Calculated properties

SnSiGe2 [P-4m2] | PBE0 | calculated band gap Eg: 1.10 eV
Ni3Fe [R-3m, no. 166] | r2SCAN meta-GGA (remark: doubtful: it includes the strain energy of another functional's geometry) | heat of formation: 0.00 eV/atom
HfSnS2Se2 [P3m1, no. 156], -3.6% biaxial strain in the (0001) plane | DFT-LDA | total energy per atom referenced to zero strain: 30.92 meV per atom | average in-plane stress (tensile positive): -6.127 GPa
ordered Ge1.5Si1.5N4 [C2, no. 5], -1.5% uniaxial strain along [001] | HSE06@PBE | calculated band gap Eg: 4.31 eV
RbV3O6F [R-3] | PBE+U | heat of formation: -2.47 eV/atom
Sb2CuSn [Fm-3m, no. 225] | DFT (PBE) (remark: doubtful) | density of states within about 0.2 eV of the Fermi energy: 0.461 states/eV per atom
ordered In0.5Ga0.5As [R-3m, no. 166] | RPBE (remark: doubtful) | average vF: 7.726 10⁵ m/s
SrZn2P2 [P-3m1, no. 164], +4.5% shear strain between [11-20] and [0001] | HSE06@PBE | calculated band gap Eg: 1.42 eV; vs experiment: unstrained SrZn2P2 (P-3m1): band gap 1.7 eV (powder, diffuse reflectance)